Computed values

Compound, Space group, Case, Method, Cell volume per atom [Å^3/atom], measured
Ac2Sn2O7, No. 74, -, r2SCAN meta-GGA, 14.7, -
UCr2Si2, No. 139, -, GGA-PBE, 16.0, volume 16.09 Å³/atom (diffraction)
CsBi2F7, No. 71, -, r2SCAN meta-GGA, 19.6, -
K3WP3, No. 64, -, r2SCAN+rVV10, 29.4, -
Tl3SbO4, P2/c, -, r2SCAN+rVV10, 18.1, -
W7Mo2Ge, No. 115, -, r2SCAN meta-GGA, 15.8, -
HfRuGa3, Pm-3m, -, r2SCAN meta-GGA, 15.9, -
AgMgCl3, No. 148, -, r2SCAN meta-GGA, 22.3, -
1T-zirconium ditelluride, -, -, r2SCAN+rVV10, 30.9, -
Y2ScAlO6, P21/c, -, r2SCAN meta-GGA, 11.2, -
B2 LiPd, -, -, r2SCAN meta-GGA, 13.0, volume 13.19 Å³/atom (diffraction)
antiperovskite La3InN, Pm-3m, -, GGA-PBE, 27.2, volume 26.96 Å³/atom (diffraction)
CsAu4Sn2, No. 42, -, r2SCAN meta-GGA, 27.2, -
Ba2IrH, No. 156, -, r2SCAN meta-GGA, 32.7, -
La2Pt6H, No. 225, nonmagnetic calculation, r2SCAN meta-GGA, 16.9, -
Mn4CuSn2Sb2, No. 25, -, r2SCAN meta-GGA, 19.8, -